Calculated properties

Ag3Cu3P2S8 in P1 was studied in r2SCAN+rVV10, where its ΔEf equals -0.3 eV/atom. copper aluminum bromide (CuAlBr4) in P-42c was studied in r2SCAN, where its shear modulus of elasticity equals 8 GPa and its Young's modulus equals 20 GPa. Within the Boltzmann equation for a metal (on r2SCAN's electron-phonon coupling, with PBEsol's spin-orbit correction), Na2Pt3Ge in R-3m is found to have a r2SCAN electron mean free path at room temperature, including any spin-orbit correction of 9.8 nm, a resistivity due to phonon scattering at room temperature, calculated with the r2SCAN functional and any correction for spin-orbit interaction of 25.86 micro-ohm cm, a ρ(300 K) for 8 nm × 8 nm wire (r2SCAN, SOC-corrected where applicable) of 51.7 micro-ohm cm, a τ_Drude (300 K, r2SCAN, SOC-corrected where applicable) of 13.8 fs, a resistivity anisotropy ρ_max/ρ_min (r2SCAN, with any spin-orbit correction) of 1.04 and a ρph(300 K) along the best-conducting direction (r2SCAN, SOC-corrected where applicable) of 25.50 micro-ohm cm. scandium tungsten oxide (Sc3WO7) in C2221 was studied in r2SCAN+U with the gap of HSE06, with independent particles, where its film extinction coefficient at 248 nm equals 0.69 and its film n at 248 nm equals 2.71. intermetallic Tb2Mg in I4/mmm was studied in r2SCAN, where its D_calc equals 6.46 g/cc and its D(EF) equals 0.95 per eV per atom. Within r2SCAN, Sc5O5N in C2/m is found to have a shear modulus of elasticity of 117 GPa and a Young's modulus of 288 GPa. Within the Boltzmann equation for a metal (r2SCAN, scaled by Ziman's formula, with PBEsol's spin-orbit correction), intermetallic K2Pd2Sn in P-3m1 is found to have a r2SCAN Ziman electron-phonon resistivity at 77 K, SOC-corrected where applicable of 6.94 micro-ohm cm. Within G0W0 with spin-orbit coupling, Ge in P43212 is found to have a calculated energy band gap of 0.9 eV. ScB3O6 in C2 was studied in strained cells' stresses (r2SCAN+rVV10), where its longitudinal elastic constant cl (input to AMSET) equals 108 GPa. wolframite-type ScNbO4 (start: r²SCAN) was studied in G₀W₀@r2SCAN, where its minimum direct gap from r²SCAN-based G₀W₀ equals 5.52 eV and its r2SCAN-based G0W0 direct–fundamental gap difference equals 0.04 eV. Experimentally, it has a band gap of 4.8 eV (monoclinic wolframite-type, powder, UV-vis diffuse reflectance). liebenbergite (Ni2SiO4) was studied in Boltzmann equation in r2SCAN+U (remark: without scattering by spins), where its r2SCAN+U Boltzmann-transport phonon thermal conductivity anisotropy factor (highest/lowest direction) at room temperature equals 1.79, its lattice thermal conductivity κl along the lowest-conductivity direction, calculated with r²SCAN+U at room temperature equals 8.70 W/(m K) and its r2SCAN+U BTE lattice thermal conductivity κ_lat at room temperature, averaged over x, y and z equals 12.43 W/(m K). Sc5BSe4 in I4/m was studied in r2SCAN+rVV10, where its magnetic moment equals 0.0 μ_B/atom. Within r2SCAN, beryllium aluminum sulfide (BeAl2S4) in I-42m is found to have a r2SCAN-BTE phonon thermal conductivity at room temperature, maximised over all directions of 28.43 W/(m K). ZnNiSi2O6 in C2/c was studied in r2SCAN, where its calculated energy band gap equals 3.3 eV. Within r2SCAN, scandium silicide (Sc2Si3) in Fdd2 is found to have a ΔEf of -0.6 eV/atom. CuBC4N4 in P-43m was studied in r2SCAN, where its D_calc equals 1.90 g/cc, its energy relative to competing phases equals 492 meV per atom and its cohesive energy equals 5.76 eV/atom. In experiments on it, the density is 1.849 g/cm³ (from X-ray cell). Within r2SCAN, scandium magnesium nitride (Sc3MgN) in Pm-3m is found to have a D_calc of 3.13 g/cc, an energy relative to competing phases of -4 meV per atom, a cohesive energy of 4.62 eV/atom and a D(EF) of 0.77 per eV per atom. Within Boltzmann equation in PET-MAD, on a structure that the potential relaxed and DFT didn't, scandium gallium oxide (ScGaO3) in C2/m (temperature: 300) is found to have an average lattice thermal conductivity at room temperature from the Boltzmann transport equation with a machine-learned potential of 20.15 W/(m K), a lattice thermal conductivity along the most conductive direction at room temperature from the Boltzmann transport equation with a machine-learned potential of 28.57 W/(m K), a LTC in the most thermally resistive direction at room temperature from the phonon Boltzmann equation with MLIP force constants of 14.62 W/(m K), a ratio of largest to smallest principal lattice thermal conductivity at room temperature from the phonon Boltzmann equation with a machine-learnt potential of 1.95, an average isotopically pure lattice thermal conductivity at room temperature (BTE, machine-learning potential) of 20.34 W/(m K) and an average phonon linewidth-to-frequency ratio at room temperature from the Boltzmann transport equation with a machine-learned interatomic potential of 1.06 %. Within an optimally tuned hybrid with spin-orbit coupling, magnesium zinc arsenide (Mg2ZnAs2) in P3m1 is found to have a calculated energy band gap of 1.2 eV. La2SI2 in R-3m was studied in r2SCAN, for the best-conducting or the mean polarisation (remark: above a zero of ε1 at 0.19 eV that is too damped to count), where its lowest plasmon excitation energy (polarization-averaged or polarized along the best-conducting direction) equals 1.81 eV. intermetallic Mg3Rh4Cd in R-3m was studied in r2SCAN, with independent particles, where its film extinction coefficient at 193 nm equals 1.31, its film n at 193 nm equals 1.07 and its absorber thickness for OD = 3 at λ = 193 nm equals 85 nm. Within r2SCAN, the (131) surface of Na3Zn2SbO6 in C2/m is found to have a surface energy of 0.8 J/m2. Within HSE06, monoclinic LaTaO4 is found to have a cell volume per atom of 14 Å^3/atom. In the lab, it shows a volume of 13.59 Å³/atom (diffraction). Ge3Te4 in R-3m was studied in HSEsol, where its cell volume per atom equals 26 Å^3/atom. Within r2SCAN, niobium molybdenum boride (NbMoB) in Cmcm is found to have a bulk modulus B of 269 GPa. zirconium tin fluoride (ZrSnF6) in P2/c was studied in QSGW, where its QSGW direct band gap equals 7.80 eV. Within HSE06, KNbOI4 in C2 is found to have a ΔEf of -1.3 eV/atom. Within r2SCAN, the (11-20) surface of Sc6ZnTe2 in P-62m is found to have a surface energy of 1.1 J/m2. In5Te in Cm was studied in r2SCAN, where its magnetic moment equals 0.0 μ_B/atom. sodium gadolinium titanium oxide (NaGdTi2O6) in Pmc21 was studied in r2SCAN+U, where its cell volume per atom equals 11 Å^3/atom. Within r2SCAN, intermetallic ScIn2 (131) in Cmmm is found to have a surface energy of 0.9 J/m2. Within r2SCAN, yttrium gallium germanide (Y2Ga3Ge) in Pmm2 is found to have a D_calc of 6.19 g/cc, an energy relative to competing phases of -2 meV per atom, a cohesive energy of 4.20 eV/atom and a D(EF) of 0.29 per eV per atom.